## tetragonal ordered AlAs0.5P0.5 in P-4m2, 1/1 superlattice
PBEsol results
lattice thermal conductivity (κxx + κyy + κzz)/3 at 300 K: 50.76 W/mK
lattice contribution to the thermal conductivity normal to the c axis at 300 K: 53.79 W/mK
c-axis component of the lattice thermal conductivity tensor at 300 K: 44.71 W/mK
mean κ_lat of the monoisotopic crystal at T = 300 K: 50.76 W/mK

## zincblende BP, under uniaxial strain of -1.5% in the [110] direction
PET-MAD-S 1.6 (machine-learned potential) results
lattice thermal conductivity (κxx + κyy + κzz)/3 at 300 K: 492.7 W/mK
mean κ_lat of the monoisotopic crystal at T = 300 K: 544.7 W/mK
expt.: unstrained BP (F-43m): thermal conductivity 490 W/(m K) (295 K, time-domain thermoreflectance)